La3SbSe4Sr in P2_1/m, No. 11 | r2SCAN | formation energy -2.12 eV per atom
C23F12K2NPSi in P1, No. 1 | r²SCAN+rVV10 | calculated band gap 0.26 eV
lithium iron cobalt arsenide Li5Fe4Co2As6 in P2, No. 3 | r2SCAN | largest atomic moment 2.84 μB | magnetisation 0.00 T
Fe-Ni-Al compound Fe6Ni2Al in R-3, No. 148, double counting: fixed, bands: r2scan, kelvin: 600 | r²SCAN+DMFT at 600 K with a fixed double counting | magnetic ions' share of the states at the poorer edge of the gap by DMFT, taken as 0 if there is no gap or a wide band sets it 0.00 % | mean lasting moment of the Fe atoms by DMFT 1.77 μB
magnesium oxide Mg2O in R-3m, No. 166 | r2SCAN | volume 13.3 Å³ per atom
ilmenite-type O3SnTi in R-3, No. 148 | r²SCAN+rVV10 | volume 15.2 Å³ per atom
silver gallium tin oxide AgGaSnO2 in I2_12_12_1, No. 24 | r²SCAN+rVV10 | magnetic moment 0.00 μB per atom
bismuth telluride Bi4Te5 in C2/m, No. 12 | r²SCAN+rVV10 | formation energy -0.21 eV per atom; vs observed: Bi4Te5 (P-3m1): formation enthalpy = -149.2 kJ/mol (powder, 298 K, EMF of concentration cells)
zinc antimonide ZnSb in R-3m, No. 166 | r²SCAN+D4 | magnetic moment 0.00 μB per atom
Ca3O12Sc2Si3 in Ia-3d, No. 230 | DD-r²SCANH | calculated band gap 7.64 eV
orthorhombic perovskite O3RuSr, (101) facet | r2SCAN | surface energy 1.33 J/m²
titanium vanadium cobalt hydride Ti2VCo3H5 in P4/nmm, No. 129 | r2SCAN | density 6.01 g/cm³ | energy above competing phases 36 meV/atom | cohesive energy 3.94 eV/atom | states at Fermi level 0.37 per eV per atom